First-principles data

1. Cs₄Hg₂TeS₃ (space group Pm): PET-MAD-S 1.6 (machine-learned potential) shear modulus (Hill average) 3.74 GPa, Young's modulus (Hill average) 10.31 GPa, highest zone-centre vibration of the computed cell 359.8 cm⁻¹, Poisson's ratio (Hill average) 0.380, longitudinal speed of sound in a polycrystal 2.011 km/s, transverse speed of sound in a polycrystal 0.884 km/s
2. PbSiGe₂ (space group R3m), neutral Pb vacancy defect (Vac_{Pb}), 28-atom cell, from the pure elements: PBEsol defect formation energy 0.41 eV
3. perovskite BaZrS₃: PBE computed band gap 1.04 eV; vs experiment: band gap 1.83 eV (distorted perovskite, powder, diffuse reflectance and transmittance)
4. C14 Laves phase TiFe₂ (space group P6₃/mmc): LDA lattice constant a 4.587 Å, lattice constant c 7.553 Å, density 7.701 g/cm³, mean distance to the nearest neighbour 2.399 Å, shortest distance between two atoms 2.233 Å; vs experiment: a = 4.77, c = 7.79 Å (MgZn2 type (C14))
5. Pd₂GaSb (space group Pmn2₁): PBE (remark: doubtful: it includes the strain energy of another functional's geometry) energy of formation -0.49 eV/atom
6. In₄AlSb₄As (space group P1): PBE+SOC (remark: doubtful: it includes the strain energy of another functional's geometry) energy of mixing from In4AlSb5 and In4AlAs5 in the I-4 structure 6.446 meV/atom
7. Pd (space group Fm-3m), Pt substituting for Pd, 1 in 27: r2SCAN (remark: doubtful: it includes the strain energy of another functional's geometry) substitution energy -0.12 eV
8. tellurantimony (Sb₂Te₃): HSE06 computed band gap 0.35 eV; vs experiment: band gap 0.3 eV (300 K)